Calculated properties

At the r²SCAN level, Al5NP2As2 [R3m, No. 160] shows a volume of 19.3 Å³ per atom.
According to r²SCAN, B2 ScAg [Pm-3m, No. 221] has a volume of 19.9 Å³ per atom. When it is measured, the volume is 19.86 Å³/atom (diffraction).
At the SevenNet-0 (machine-learned potential) level, SnGeSi4N8 [Pm, No. 6] shows a volume of 11.9 Å³ per atom.
According to SCC-DFTB (tight binding), hexagonal diamond (C) (biaxially strained by -1% in the (0001) plane) has a volume of 5.5 Å³ per atom. In experiments on unstrained C (P63/mmc), the volume is 5.66 Å³/atom (diffraction).